DFT results

DD-RSH-CAM predicts that orthorhombic Pb2CdS3 (Immm, #71) (+4.5% biaxial strain in the (001) plane) has a theoretical E_gap of 1.10 eV.
In the lab, Si (Ia-3) at ambient pressure shows a volume of 18.26 Å³/atom (diffraction). GFN1-xTB (tight binding) gives cubic elemental silicon (Si) (Ia-3, #206) (at 2 GPa) a volume of 19.7 A^3/atom.
r²SCAN gives WN (Pm-3m) (+2% biaxial strain in the (001) plane, other dimensions held) a theoretical E_gap of 0.00 eV.
PET-OMat-S (machine-learned potential) predicts that tetragonal TiRh4Zn2Mg (P4/mmm, #123) has a ΔE_f of -0.62 eV atom⁻¹.